V3HfSSe7 (#8)
functional: HISS
calculated band gap: 0.0 eV

NaNbWO6 (#113), (001) plane strained biaxially by -0.5%
functional: HSE06 hybrid DFT
calculated band gap: 3.9 eV

ReCoIn (#107)
functional: DFT (PBEsol)
calculated band gap: 0.0 eV

HgCd3SeTe3 (#8)
functional: HSE06 hybrid DFT
calculated band gap: 0.9 eV

Pb4SnS3Se2 (#139)
functional: rSCAN
calculated band gap: 0.3 eV

CdZn4Se5 (I-4m2)
functional: DFT (PBEsol)
calculated band gap: 1.0 eV
experimental value: Cd0.2Zn0.8Se (alloy, zincblende, F-43m): band gap 2.37 eV (film, 300 K, spectroscopic ellipsometry)

Mg2ScAs2 (#164), (10-10) plane strained biaxially by -1%
functional: HSE06+D3(BJ)
calculated band gap: 0.0 eV

C3H7PO2 (#2)
functional: DD-PBE0
calculated band gap: 7.9 eV

GaAl2As3 (#156)
functional: r²SCAN0
calculated band gap: 2.9 eV

Cs3Bi (#194)
functional: HSE06 hybrid DFT
calculated band gap: 0.3 eV
experimental value: Cs3Bi (phase not stated): band gap 0.5 eV

Cs2ThBr6 (#225)
functional: HSE06 hybrid DFT
calculated band gap: 5.5 eV

Sr2NiO2Cl2 (I4/mmm), spins alternating (001) planes
functional: r2SCAN meta-GGA
calculated band gap: 0.0 eV

MgSnBi2 (#122)
functional: HSE06 hybrid DFT
calculated band gap: 0.0 eV

Cr2NiB2 (#71)
functional: HSE06 hybrid DFT
calculated band gap: 0.0 eV

Ga3B3As4Bi2 (P3m1), +4.5% uniaxial strain along [11-20], other dimensions held
functional: r2SCAN meta-GGA
calculated band gap: 0.0 eV

C5H4Br2OS2 (#15)
functional: GW (G₀W₀@PBE)
calculated band gap: 4.4 eV

HfCuGa (P-62m)
functional: HSE06 hybrid DFT
calculated band gap: 0.0 eV

C18H10Br2N2O4 (#14), pressurized to 0.5 GPa
functional: HSE06+D3(BJ)
calculated band gap: 2.3 eV

ScGe2SbTe5 (P3m1), +2% biaxial strain in the (0001) plane
functional: evGW0@PBEsol
calculated band gap: 0.6 eV

C8H7ClO2Ru (#2), (001) plane strained biaxially by +1%
functional: rVV10
remark: doubtful: the cell isn't fully relaxed
calculated band gap: 2.5 eV

LaBiGeN2O2 (#156)
functional: B3PW91
calculated band gap: 2.4 eV

Co2B3 (#194), cell parameters taken from Ru2B3
functional: HSE06 hybrid DFT
calculated band gap: 0.0 eV

HfZrI4Cl2 (C2)
functional: HSE06+D3(BJ)
remark: doubtful
calculated band gap: 0.6 eV

Hf2N2O (#12), (001) plane strained biaxially by +2%
functional: MS2
calculated band gap: 2.2 eV